{"compound": "AuRhO2", "space_group": "R-3m", "method": "SevenNet-l3i5 (machine-learned potential)", "cell volume per atom [Å^3/atom]": 13.3}
{"compound": "rhombohedral MgPb4S3Se2", "space_group": "R3m, No. 160", "method": "SCAN+rVV10", "cell volume per atom [Å^3/atom]": 32.0}
{"compound": "rhombohedral Sn3Si4Ge7", "space_group": "R3m, No. 160", "system": "R3m order with 14% unlike pairs", "method": "GGA-PBEsol", "cell volume per atom [Å^3/atom]": 24.2}
{"compound": "YHfFe2CGe2", "space_group": "Cm", "method": "SG4", "cell volume per atom [Å^3/atom]": 14.6}
{"compound": "tetragonal Pd4Ge", "space_group": "P4/nbm, No. 125", "method": "r²SCAN", "cell volume per atom [Å^3/atom]": 15.7}
{"compound": "tetragonal Pb2ZrO4", "space_group": "I4/mmm, No. 139", "method": "HSE06", "cell volume per atom [Å^3/atom]": 15.7}
{"compound": "Ca2ZnSn2", "space_group": "C2/m", "method": "SG4", "cell volume per atom [Å^3/atom]": 25.7}
{"compound": "V5Ru4Ir", "space_group": "P4/mmm", "method": "GGA-PBEsol", "cell volume per atom [Å^3/atom]": 13.3}
{"compound": "tetragonal CoPtCuAl5", "space_group": "P4mm, No. 99", "method": "PET-OMat-S (machine-learned potential)", "cell volume per atom [Å^3/atom]": 14.1}
{"compound": "monoclinic barium orthovanadate", "space_group": "C2/m, No. 12", "method": "MACE-MPA-0 (machine-learned potential)", "cell volume per atom [Å^3/atom]": 16.7, "observed": "Ba3V2O8 (R-3m): volume 15.70 Å³/atom (diffraction)"}
{"compound": "tetragonal mercuric telluride", "space_group": "P42/mnm, No. 136", "method": "PET-OMat-S (machine-learned potential)", "cell volume per atom [Å^3/atom]": 39.1, "observed": "HgTe (F-43m): volume 33.85 Å³/atom (diffraction)"}
{"compound": "tetragonal Ta8SeS3", "space_group": "I4mm, No. 107", "system": "at 12 GPa", "method": "rev-vdW-DF2", "cell volume per atom [Å^3/atom]": 16.0}